MACE-MPA-0 (machine-learned potential) predicts that CrCo2 in Pnma has a lowest optical phonon frequency at Γ (imaginary shown as negative) of 120.4 cm^-1.
r²SCAN gives ZrWCoSi2 in I-4m2 a density of states within about 0.2 eV of the Fermi energy of 0.576 states/eV per atom, a spin polarization P close to the Fermi level of -18.29 % and a maximum local spin moment of 1.480 μ_B.
rMS-RPBEl gives iron(III) iodide in P63/mcm (lattice parameters set to RuI3 values) a spin polarization P close to the Fermi level of 27.89 % and a maximum local spin moment of 3.606 μ_B.
GGA-PBEsol predicts that SnCu2BaGe in I4mm ((001) biaxial strain, ε = +2.4%) has a volume of 21.7 Å^3/atom.
GAM gives CdTl5Fe in Ama2 a net magnetization of 0.41 μ_B/atom.
HSE predicts that Hg2Cd2Te3S in P1 has an a of 6.398 angstrom, a unit cell dimension b of 6.404 angstrom, a cell length c of 7.825 angstrom, a density of 6.601 g/cc, an average distance from each atom to its closest neighbor of 2.678 angstrom and a min. Te–1NN distance of 2.813 angstrom.
EAM (force field) predicts that nickel in Im-3m (remark: doubtful: the cell is unstable against strain in DFT) has a C11 of 45.86 GPa, a C12 of 114.0 GPa and a C44 of 91.97 GPa.
GGA-PBEsol gives rhombohedral CuLaO3 (uniaxial strain ε = -2% along [0001]) a R(589 nm) of 42.32 %, an index of refraction n for 589 nm light of 1.454, an extinction coefficient at 589 nm of 2.015, an index of refraction n for 193 nm light of 2.024 and an extinction coefficient at 193 nm of 0.776.
PET-MAD-S 1.6 (machine-learned potential) predicts that Hf4MgN5 in Immm (lattice parameters set to MgTi4N5 values) has a modulus of rigidity (Hill average) of 231.7 GPa, an isotropic Young's modulus in the Voigt–Reuss–Hill (VRH) scheme of 592.3 GPa, a Hill-averaged Poisson ratio of 0.278, a longitudinal sound speed in the polycrystalline material of 7.331 km/s, a transverse wave speed c_T in a polycrystalline solid of 4.063 km/s and a θ_D from elastic constants of 634.8 K.
HSE gives Ge3Se2S in Amm2 (under biaxial strain of +1.6% in the (001) plane, other dimensions fixed) a theoretical bandgap of 0.00 eV.
SevenNet-l3i5 (machine-learned potential) gives Al4NP2As in Pmm2 a modulus of rigidity (Hill average) of 40.47 GPa, an isotropic Young's modulus in the Voigt–Reuss–Hill (VRH) scheme of 105.2 GPa, a Hill-averaged Poisson ratio of 0.300, a Vickers hardness H_V from an empirical formula of 6.111 GPa, a longitudinal sound speed in the polycrystalline material of 6.892 km/s and a transverse wave speed c_T in a polycrystalline solid of 3.683 km/s.
r²SCAN predicts that Ga2PdIr2MnTi2 in P-4m2 has a density of states within about 0.2 eV of the Fermi energy of 0.287 states/eV per atom.
GGA-PBEsol predicts that NiFe2Zr3 in I4/mmm has a density of states within about 0.4 eV of the Fermi energy of 0.848 states/eV per atom, a spin polarization P close to the Fermi level of 3.83 % and a maximum local spin moment of 0.197 μ_B.
r2SCAN+rVV10 predicts that Sn2PtSe6 in C2/m (-1% biaxial strain in the (001) plane) has an energy difference ΔE with respect to the unstrained lattice of 1.221 meV per atom and an average in-plane normal stress (+ tensile, − compressive) of -0.776 GPa.
HSE06+BSE gives Xe in Im-3m a lowest direct exciton binding energy of 1.605 eV, a first bright exciton energy E_X of 5.774 eV and a RI at 589 nm (incl. excitons) of 1.595. In experiments on Xe (fcc, Fm-3m), the exciton binding energy is 1.02 eV (Wannier series Rydberg from n>1 states; n=1 exciton deviates, exciton series spectra). In experiments on Xe (solid, Fm-3m), the refractive index is 1.49 (40 K).
HSE predicts that NiLaO2 in R-3m has a net magnetization of 0.25 μ_B/atom.
MACE-MPA-0+D3(BJ) (machine-learned potential) predicts that Hg4PbCdSe2Te4 in C2 (remark: doubtful: it relaxed to a cell whose proportions differ from the given one's by over 8%) has a modulus of rigidity (Hill average) of 10.73 GPa, an isotropic Young's modulus in the Voigt–Reuss–Hill (VRH) scheme of 27.75 GPa, a Hill-averaged Poisson ratio of 0.293, a longitudinal sound speed in the polycrystalline material of 2.103 km/s, a transverse wave speed c_T in a polycrystalline solid of 1.139 km/s and a θ_D from elastic constants of 121.8 K.
BEEF-vdW predicts that Be3MgPo4 in P-43m has an enthalpy of formation of -0.10 eV atom⁻¹.
GGA-PBEsol predicts that AlIn5N4Sb2 in P3m1 has a volume of 19.1 Å^3/atom.
r²SCAN gives Ge3Sn8C in P3m1 a volume of 28.8 Å^3/atom.
LDA predicts that TlSe-type thallium indium diselenide has a volume of 26.5 Å^3/atom. In experiments on it, the volume is 27.77 Å³/atom (diffraction).
LDA gives Cu3Se2 in R32 (lattice parameters set to Pd3Se2 values) a density of states within about 0.2 eV of the Fermi energy of 1.009 states/eV per atom.
GGA-PBEsol gives magnesium metastannate in Cmcm an electron effective mass m* of 0.24 m_e.
BLYP gives InFe4Ti3 in P4/mmm (remark: doubtful: it includes the strain energy of another functional's geometry) an enthalpy of formation of -0.18 eV atom⁻¹.
r²SCAN predicts that Cr8Ir in I4/mmm (+3% uniaxial strain along [001], other dimensions held) has an average distance from each atom to its closest neighbor of 2.421 angstrom, a min. Ir–1NN distance of 2.587 angstrom and a maximum distance from Ir to its first-shell neighbors of 2.928 angstrom.
PET-OMAD-S (machine-learned potential) gives Ta2WSi2C5 in R3m a lowest optical phonon frequency at Γ (imaginary shown as negative) of 48.07 cm^-1.
r²SCAN gives Ag2Ni7 in P-62m a volume of 12.3 Å^3/atom.
MACE-MPA-0+D3(BJ) (machine-learned potential) gives beta-germanium nitride in P63/m a volume of 12.5 Å^3/atom.
r²SCAN gives Nb4Ta3 in I4/mmm a lowest optical phonon frequency at Γ (imaginary shown as negative) of 37.09 cm^-1.
WC gives CuHf in Pm-3m an enthalpy of formation of -0.10 eV atom⁻¹.
GGA-PBEsol predicts that Sc4SiTe3 in Pm-3m has a volume of 23.3 Å^3/atom.
GGA-PBEsol gives HfAg3F7 in Cm (uniaxial strain ε = +2.4% along [100]) (remark: doubtful) a m_h* (harmonic average over directions) of 7.012 m_e.